Calculated properties

| compound | symmetry | method | remark | volume [Å³ per atom] | experiment |
|---|---|---|---|---|---|
| AlB2-type ZrB2 | P6/mmm | SOGGA | - | 10.0 | volume 10.18 Å³/atom (diffraction) |
| Al₂NP | Pmn2₁, No. 31 | PBEsol | - | 14.6 | - |
| Sc₂HfCu₂ | P3̄m1, No. 164 | SCAN | - | 18.9 | - |
| SrZrRhAl | F4̄3m, No. 216 | r²SCAN | - | 19.7 | - |
| SnSi₄C₃Ge₂ | Cm, No. 8 | PET-OMAD-S (machine-learned potential) | - | 14.9 | - |
| NbSi2 | Cmcm | r²SCAN | - | 15.0 | NbSi2 (P6222): volume 14.60 Å³/atom (diffraction) |
| Hg₂Sn₂As₃Sb | C2, No. 5 | HSE06 | - | 29.9 | - |
| FeGa | Pm3̄m, No. 221 | HISS | doubtful: the run may have ended in a false, metastable or unconverged electronic or spin state | 14.2 | FeGa (R-3m): volume 13.33 Å³/atom (diffraction) |